First-principles data

C₂GaNb (space group P6₃mc), constrained to the GaVC₂ lattice / revTPSS / calculated minimum direct band gap: 0.980 eV
Nb₅P₆ (space group P6₃/mcm) / PBEsol (remark: doubtful: it includes the strain energy of another functional's geometry) / enthalpy of formation: -0.74 eV per atom
Mg2Cd3Zn3O8 (space group P3m1) / LDA (remark: doubtful: the gap is so narrow that the bands may be inverted) / hole effective mass (harmonic mean over directions): 0.465 m₀
chalcopyrite CuAlS2 (space group I-42d) / SevenNet-l3i5 (machine-learned potential) / mean atomic volume: 18.7 A^3/atom [expt.: volume 18.38 Å³/atom (diffraction)]
Eu₁₂Rh₅Sb (space group Immm) / PBE+U / mean atomic volume: 30.5 A^3/atom
hcp palladium (space group P6₃/mmc), (10-10) in-plane biaxial strain of -1% / PBEsol / mean atomic volume: 14.5 A^3/atom [expt.: unstrained Pd (Fm-3m): volume 14.71 Å³/atom (diffraction)]
Ge2ZrTiO6 (space group R3m) / LAK / hole effective mass (harmonic mean over directions): 1.420 m₀
S₃SeSnW (space group P3m1) / r²SCAN+D3(BJ) / unit cell dimension a: 3.403 Å / c: 12.41 Å / density: 6.375 g/cc / average nearest-neighbor distance: 2.518 Å / shortest bond length from Sn to its first coordination sphere: 2.544 Å / longest Sn–neighbour distance in the first coordination sphere: 2.550 Å
zinc-blende ZnSe (space group F-43m), -2.25% biaxial strain in the (110) plane, other dimensions held / PBEsol / lowest Γ-point phonon frequency excluding acoustic modes (imaginary reported as negative): 224.9 cm⁻¹ / orientationally averaged electronic relative permittivity εr,∞: 7.321 / direction-averaged n(0): 2.706 [expt.: unstrained ZnSe (F-43m): refractive index 2.44 (at 2300 nm); unstrained ZnSe (zinc blende, F-43m): electronic permittivity 5.75]
CaFe₂O₆Sr (space group P4/mmm) / SevenNet-l3i5 (machine-learned potential) / elastic stiffness coefficient c44: 61.60 GPa
AlAs₂Ga₄P₃ (space group Cm) / PBEsol / mean atomic volume: 21.1 A^3/atom
CGe₂Si (space group P-6m2) / rev-vdW-DF2 / lowest Γ-point phonon frequency excluding acoustic modes (imaginary reported as negative): -208.3 cm⁻¹